First-principles data

GGA-PBEsol gives SnTiBa₂O₆ (#123) ((001) in-plane biaxial strain of -2.25%) a calculated band gap of 2.8 eV.
HSE gives CdHgS2 (P3m1) a calculated band gap of 1.2 eV.
GFN1-xTB (tight binding) predicts that Mo₃NaSe₃ (#176) ((112̄0) in-plane biaxial strain of -1%) has a calculated band gap of 0.0 eV.
revPBE predicts that TiZrHf₂O₈ (#121) ((001) in-plane biaxial strain of +3%) has a calculated band gap of 3.1 eV.
Measurements on SnO2 (Pbcn) find a band gap of 3.74 eV (film, optical transmission). HSE gives alpha-PbO2-type SnO2 (Pbcn) a calculated band gap of 3.0 eV.
HSE gives MgLaYO4 (I4mm) a calculated band gap of 4.2 eV.
When As2Te3 (C2/m) is measured, the band gap is 1.0 eV (298 K). HSE gives As₂Te₃ (#12) a calculated band gap of 0.6 eV.
GW (G₀W₀@PBE) predicts that Al₂YLaO₆ (#155) has a calculated band gap of 6.9 eV.
PBE0@PBE predicts that ordered W₀.₅Mo₀.₅O₃ (#6) ((001) in-plane biaxial strain of -1.5%) has a calculated band gap of 3.5 eV.
WC gives SnHfSrBaO₆ (#131) a calculated band gap of 3.4 eV.
GGA-PBEsol gives NbCrS₄ (#65) (under uniaxial strain of +2% in the [001] direction, other dimensions fixed) a calculated band gap of 0.0 eV.
DFT-LDA predicts that V₆PN₂ (#162) (ordered P3̄1m structure with 33% unlike-atom pairs) has a calculated band gap of 0.0 eV.
As measured, unstrained OsP2 (C18, Pnnm) has a band gap of 1.2 eV. HSE predicts that marcasite-type OsP2 (Pnnm) (+2% uniaxial strain along [100], other dimensions held) has a calculated band gap of 1.5 eV.
r2SCAN+D4 gives ordered GaTe₀.₂₅Se₀.₇₅ (#156) ((0001) in-plane biaxial strain of -3%) a calculated band gap of 0.7 eV.
HSE06@PBE gives MoWSe₂Te₂ (#187) ((0001) in-plane biaxial strain of +1%) (remark: doubtful: the step to a band edge, which was taken from another method's bands, may not hold here) a calculated band gap of 1.1 eV.
HSE06@PBE predicts that ordered GaSe₀.₁₂₅S₀.₈₇₅ (#156) (under an applied pressure of 2 GPa) has a calculated band gap of 2.0 eV.
Experiment gives LiInS2 (Pna21) a band gap of 3.56 eV (298 K). HSE06@PBE gives LiInS2 (Pmmm) (remark: doubtful: the step to a band edge, which was taken from another method's bands, may not hold here) a calculated band gap of 1.0 eV.
HSE06@PBE predicts that MoSeTe (P-3m1) (-3.6% biaxial strain in the (0001) plane) has a calculated band gap of 0.9 eV.
r²SCAN gives Th2Zn17 (R-3m) (on the lattice of Th2Co17) a calculated band gap of 0.0 eV.
r2SCAN+D3(BJ)-ATM predicts that LiAuO (I4/mmm) has a calculated band gap of 1.3 eV.
r²SCAN predicts that Li2NiZrO4 (C2/m) has a calculated band gap of 2.4 eV.
GGA-PBE gives ordered Ge₀.₂₅Si₀.₇₅ (#115) ((100) in-plane biaxial strain of +2%) a calculated band gap of 0.3 eV.
rev-vdW-DF2 gives SiBiI (#156) a calculated band gap of 0.0 eV.
PBE0 gives AlIn₂Sc₃N₆ (#12) ((001) in-plane biaxial strain of +3%) a calculated band gap of 3.5 eV.
GGA-PBEsol predicts that SnMg₂GeO₆ (#146) (under an applied pressure of 2 GPa) has a calculated band gap of 3.3 eV.
GGA-PBE gives Si2N2O (Cmc21) (-3% biaxial strain in the (010) plane, other dimensions held) a calculated band gap of 5.7 eV.
GGA-PBEsol predicts that hexagonal La₂O₂S has a calculated band gap of 3.0 eV.
GGA-PBE gives Bi₂LiKO₆ (#146) (at the lattice parameters of KLiNb₂O₆) a calculated band gap of 0.5 eV.
GGA-PBE gives Fe4Co2PtNi (C2/m) (+1% biaxial strain in the (001) plane) a calculated band gap of 0.0 eV.
HSE06@PBE predicts that ordered Hf₀.₇₅Zr₀.₂₅O₂ (#115) has a calculated band gap of 6.4 eV.
DFT-LDA predicts that AlBAs₂ (#189) has a calculated band gap of 0.0 eV.
GGA-PBEsol gives Ta₇ZrC₈ (#139) ((001) in-plane biaxial strain of +1.2%) a calculated band gap of 0.0 eV.